DFT results

formula	space group	system	theory	remark	result	experiment
orthorhombic ordered Ga₀.₂Al₀.₈P	Imm2, No. 44	under an applied pressure of 0.5 GPa	PBEsol	doubtful	conduction-band effective mass 0.32 mₑ	-
CdHg3Zn2S6	P3m1	-	r2SCAN	-	mh* (harmonic average over directions) 0.289 mₑ	-
Cr2Al5Sn	C2/m	-	PBE	-	maximum local spin moment 1.960 μ_B	-
Ce3In	Pm-3m	-	LDA	-	density of states N(E) averaged over approximately EF ± 0.2 eV 3.482 states/eV per atom; ⟨vF⟩ 1.265 10⁵ m/s; spin polarisation near the Fermi level 17.64 %; maximum local spin moment 0.269 μ_B	-
cubic In₃La	Pm3̄m, No. 221	-	PBE	-	atomic volume 27.6 Å³ per atom	-
B31 NiSi	-	-	PET-OMat-S (machine-learned potential)	-	atomic volume 12.1 Å³ per atom	volume = 12.10 Å³/atom (diffraction)
monoclinic CoTi₂ZrSi₄	Pm, No. 6	-	PET-OMat-S (machine-learned potential)	-	formation energy from the elements -0.57 eV per atom	-
monoclinic ZnHgPb₆Te₈	P2/m, No. 10	-	PBE	-	calculated electronic band gap 0.42 eV	-
monoclinic Zn₃CdMg₂O₆	Cm, No. 8	uniaxial [001] strain of -0.75%	r2SCAN	-	conduction-band effective mass 0.25 mₑ	-
orthorhombic ScLa₃	Imm2, No. 44	uniaxial [010] strain of -1.2%	BLYP	-	atomic volume 35.9 Å³ per atom	-
CdZnS2	R3m	-	PBEsol	-	bulk modulus K 68 GPa	-
orthorhombic NbBiLi₂O₆	Amm2, No. 38	uniaxial [010] strain of +3%, laterally clamped	PBE	-	mh* (harmonic average over directions) 3.041 mₑ; E_strained − E_unstrained 2.438 meV per atom; uniaxial stress (+ tensile, − compressive) 1.899 GPa	-
rhombohedral In₂Sc₂YN₅	R3̄m, No. 166	-	RPBE	-	mh* (harmonic average over directions) 0.429 mₑ	-
Cr2WAlN4	P3m1	-	r2SCAN	doubtful: it includes the strain energy of another functional's geometry	formation energy from the elements -0.59 eV per atom	-
trigonal Mg₂SrN₂	P3̄m1, No. 164	(0001) plane strained biaxially by -3.6%, remaining dimensions unchanged	PBE	-	E_strained − E_unstrained 31.01 meV per atom; mean in-plane normal stress in the tension-positive convention -10.14 GPa	-
monoclinic CdCaBr₄	P2/m, No. 10	uniaxial [001] strain of +3%	PBE+D3(BJ)	-	E_strained − E_unstrained 2.645 meV per atom; uniaxial stress (+ tensile, − compressive) 0.932 GPa	-
rhombohedral PtCo₂Ru₂Si₁₀	R3m, No. 160	-	r2SCAN	-	atomic volume 14.1 Å³ per atom	-
AlB2	P6/mmm	-	r2SCAN	-	atomic volume 8.4 Å³ per atom	-
MgSnO3	R32	-	SevenNet-l3i5 (machine-learned potential)	-	Voigt–Reuss–Hill shear modulus 71.42 GPa; Young's modulus E in the Hill approximation 183.8 GPa; elastic modulus C11 249.8 GPa; elastic modulus C12 107.6 GPa; elastic modulus C13 84.71 GPa; elastic modulus C33 241.2 GPa	-
rhombohedral ordered InP₀.₂₅As₀.₇₅	R3m, No. 160	-	GFN1-xTB (tight binding)	-	frequency of the lowest Γ-point optical mode (negative values denote imaginary frequencies) 10.03 1/cm	-
orthorhombic ordered Ge₀.₅Si₀.₅O₂	Cmmm, No. 65	+1.5% [001]/[010] shear strain	rigid-ion Morse (force field)	-	E_strained − E_unstrained 0.552 meV per atom; τ_shear 1.367 GPa	-
HfTlAlP2	P-4m2	on the lattice of HfTlAlAs2	r²SCAN+rVV10	doubtful: the k-mesh, or the interpolation on it, may be too coarse	density of states N(E) averaged over approximately EF ± 0.2 eV 0.675 states/eV per atom	-
monoclinic RuPtIr₂Si₄	Pm, No. 6	-	PBE	-	ρ 11.38 g/cm^3; nearest-neighbor distance averaged over all atoms 2.433 Å; lattice parameter a 5.591 Å; b-axis lattice constant 3.250 Å; length of lattice vector c 6.366 Å; angle β between the conventional lattice vectors a and c 90.37 deg	-
orthorhombic IrRu₃O₈	Cmmm, No. 65	-1% equibiaxial strain in (010)	GFN1-xTB (tight binding)	-	atomic volume 10.7 Å³ per atom	-